DFT results

When the (010) monoclinic AlB2N3 surface (space group Cm) (4.0 Å film) is calculated with GLLB-SC, the calculated band-gap energy is 3.16 eV.
When a (111)-oriented film of Ir3Zr (about 9 Å thick, with Cd for the outermost Ir) is calculated with PBE, the electronic DOS in a window of about ±0.2 eV centered on the Fermi energy is 0.530 states/eV per atom.
We ran PBEsol on an As-on-Se substitution (next to 1 Mg and 3 Zn) in trigonal ordered Mg0.5Zn0.5Se (space group P3m1) (under -0.8% of biaxial strain in the (0001) plane, 1 in 18) and found that its energy of substitution is 2.33 eV.
We ran PBEsol on monoclinic ordered Ta0.5Nb1.5VC3 (space group C2/m) and found that its bulk modulus K is 318 GPa.
We ran PBEsol on a N-on-O substitution in cubic perovskite BaMoO3 (16.7% N) and found that its electronic DOS in a window of about ±0.4 eV centered on the Fermi energy is 0.330 states/eV per atom.
We ran PBEsol on the (010) monoclinic Ba2LaNbO6 surface (space group C2/m) (9.1 Å film) and found that its surface energy γ is 1.14 J m⁻².
When neutral H in an interstitial position in hexagonal ordered NbS0.5Se1.5 (space group P-6m2) (36-atom cell, from the pure elements) is calculated with PBE+D3(BJ), the formation enthalpy is -0.74 eV.
We ran PBE0@PBE on the (010) ferroelectric sodium nitrite surface (13.6 Å film) and found that its electron affinity χ is 3.32 eV.
When a neutral vacant Ti site in cubic F4InTi (space group P-43m) (24-atom cell) is calculated with PBEsol (remark: doubtful), the maximum atom-resolved spin moment is 0.000 Bohr magnetons.
We ran PBE on tetragonal Br5ClK2W (space group I4mm) (remark: doubtful: the cell and its end members may not have kept one structure) and found that its enthalpy of mixing ΔH_mix from the Fm-3m end members K2WCl6 and K2WBr6 is 1.758 meV atom⁻¹.
We ran WC on tetragonal lanthanum nickel borocarbide (LaNi2B2C) (space group I4/mmm) and found that its electronic DOS in a window of about ±0.2 eV centered on the Fermi energy is 0.368 states/eV per atom.
We ran PBE on a neutral C vacancy (site 2 of 2) in CSi2 (space group P3m1) (24-atom cell) and found that its average displacement of first-nearest-neighbor atoms away from the defect site is -0.099 Å and its max. displacement of host atoms is 0.208 Å.
We ran rev-vdW-DF2 on an Al-on-Si substitution in orthorhombic silicon(IV) selenide (space group Ibam) (under +1% of biaxial strain in the (100) plane, 8.33% Al) and found that its unit cell dimension a is 5.877 Å, its b-axis length is 9.511 Å, its c-axis lattice parameter is 5.953 Å, its average distance from the impurity site to the 4 nearest atoms is 2.412 Å and its per-atom volume change ΔV/V0 is -1.078 %.
We ran HSE06@PBE on a sheet of α-GeSe (space group Pnma) (2 layers) and found that its ionization potential (IP) is 4.81 eV. In the lab, GeSe (orthorhombic (GeS-type, Pnma)) shows an ionisation energy of 5.47 eV (photoemission).
When the (11-20) rhombohedral MoRu surface (space group R-3m) (6.9 Å film) is calculated with PBEsol, the calculated band-gap energy is 0.00 eV. As measured, bulk Mo0.5Ru0.5 (alloy) has a band gap of 0 eV (a metal, no gap).
When a neutral vacant Al site (site 4 of 7) in monoclinic Al7AsP6 (space group Cm) (42-atom cell) is calculated with LDA (remark: doubtful), the M_tot per cell is 0.258 Bohr magnetons and the maximum atom-resolved spin moment is 0.120 Bohr magnetons.